DFT results

[r²SCAN] ZrIr₂Co (space group No. 123), -1.2% equibiaxial strain in (100): cell length c = 3.801 Å, density ρ = 15.39 g/cc, mean distance to the closest neighbouring atom = 2.705 Å, minimum distance from Zr to its nearest neighbors = 2.705 Å, longest Zr bond length in the first coordination shell = 2.754 Å, relative change in the (100) interplanar spacing = 1.113 %
[PET-OMat-S+D3(BJ) (machine-learned potential)] C₃H₆N₈ (space group No. 2), under 1.5 GPa pressure: mean atomic volume = 8.0 Å³/atom [measured: C3H6N8 (P-1) at ambient pressure: volume = 8.57 Å³/atom (150 K, diffraction)]
[PET-OMat-S (machine-learned potential)] HfRhPdZn (space group No. 119) (remark: without LO-TO splitting): highest optical phonon frequency at Γ = 179 1/cm
[GGA-PBEsol] V2MoO8 (space group C2/m), at 8 GPa: mean atomic volume = 11.9 Å³/atom [measured: V2MoO8 (Cmm2) at ambient pressure: volume = 13.18 Å³/atom (diffraction)]